Within r²SCAN+U, Na2Tl3PuO6 [C2/m] is found to have a first-neighbor distance r(Pu–O) of 1.96 Å, a first-neighbor distance r(Na–O) of 2.38 Å and a first-neighbor distance r(Tl–O) of 2.58 Å.

InSn4S5 [#87] was studied in r2SCAN, where its width of the photon-energy range with hyperbolic dispersion equals 0.00 eV and its mean interband ε″ (800–2500 nm) equals 15.

AgNbO3 [#161] was studied in r2SCAN, where its principal component of the electric field gradient at the oxygen site equals -1.13 ×10²¹ V/m², its EFG asymmetry (O) equals 0.51, its unsigned quadrupole coupling constant (QCC) of O equals 0.697 MHz and its position of the highest-frequency peak in the oxygen NQR spectrum equals 0.200 MHz.

Hf6Rh7Al16 [Fm-3m] was studied in r2SCAN (remark: metallic, and in good metals electrons carry most of the heat), where its B/G equals 2.07, its longitudinal sound velocity equals 5.66 km s⁻¹, its shear wave velocity equals 3.07 km s⁻¹, its mean sound speed equals 3.42 km s⁻¹, its θD equals 407 K and its theoretical minimum κL equals 1.0 W/m-K.

Within r2SCAN, Ca2Pd3Ga4Al [P-4m2] is found to have a V/N of 19 A^3/atom.

Within r2SCAN, BaSeO4 [I41/a] is found to have an E_f of -1.9 eV atom⁻¹. Experimentally, BaSeO4 (Pnma) has a formation enthalpy of -1150 kJ/mol.

Within r2SCAN, Pd5InP [#123] is found to have a first-neighbor distance r(Pd–P) of 2.42 Å and a first-neighbor distance r(Pd–In) of 2.79 Å.

Within r2SCAN, Nb4CAs2 [#55] is found to have a ħω_p (intraband, unscreened) of 3.64 eV, a lowest principal unscreened plasma frequency of 2.86 eV, an energy of the lowest-lying plasmon of 20.98 eV, a solar-weighted absorptance of an optically thick sample of 43 %, a visible light transmittance of a 10 nm film of 21 % and a width of the photon-energy range with hyperbolic dispersion of 0.00 eV.

CrRh2O6 [#162] was studied in r2SCAN, where its mean Bader atomic volume of chromium equals 7.2 Å^3, its mean Bader atomic volume of rhodium equals 10.3 Å^3 and its mean Bader atomic volume of oxygen equals 10.2 Å^3.

Within r2SCAN, BiNb6S8 [#147] is found to have a mean Bader charge on bismuth atoms of 0.64 e, a mean Bader charge on niobium atoms of 1.37 e and a mean Bader charge on sulfur atoms of -1.11 e.

Within r2SCAN, Na3CuTi3S8 [#166] is found to have a principal component of the electric field gradient at the sodium site of -0.45 ×10²¹ V/m², an EFG asymmetry (Na) of 0.58, an unsigned quadrupole coupling constant (QCC) of Na of 1.13 MHz, a position of the highest-frequency peak in the sodium NQR spectrum of 0.596 MHz, a principal component of the electric field gradient at the copper site of 2.10 ×10²¹ V/m² and an EFG asymmetry (Cu) of 0.00.

Within r2SCAN, Ag6ZnF12 [#148] is found to have a d ln μ/d ln V of the magnetic moment μ of 0.07 and a bulk modulus of 67.3 GPa.

Y3InO [I4/mmm] was studied in r2SCAN, where its principal component of the electric field gradient at the indium site equals 2.86 ×10²¹ V/m², its EFG asymmetry (In) equals 0.00, its unsigned quadrupole coupling constant (QCC) of In equals 53.5 MHz, its position of the highest-frequency peak in the indium NQR spectrum equals 8.91 MHz, its principal component of the electric field gradient at the oxygen site equals -3.35 ×10²¹ V/m² and its EFG asymmetry (O) equals 0.00.

Within r2SCAN, Li7Ba2CuN4 [#44] is found to have a barium 5p occupation number per atom of 5.9, a barycentre of the filled part of the Ba 5p band referenced to the valence band edge Ev of -12.87 eV, a copper 3d occupation number per atom of 9.6, a barycentre of the filled part of the Cu 3d band referenced to the valence band edge Ev of -2.83 eV, a nitrogen 2p occupation number per atom of 4.8 and a barycentre of the filled part of the N 2p band referenced to the valence band edge Ev of -1.56 eV.

Within r²SCAN+rVV10, Ag3SiTe4 [I-42m] is found to have an optical reflectivity R at 450 nm of 25 %, an optical reflectivity R at 550 nm of 24 %, an optical reflectivity R at 633 nm of 25 % and an optical reflectivity R at 650 nm of 25 %.

Within r²SCAN+rVV10, Th6IrCl15 [#229] is found to have an electron DOS effective mass of 5.2 m₀, a 300 K effective density of conduction-band states NC of 3e+20 cm⁻³, an energy separation to the next conduction band of 0.16 eV, a hole effective mass of 1.1 m₀, a m*_DOS,h of 5.2 m₀ and a VB effective density of states at 300 K of 3e+20 cm⁻³.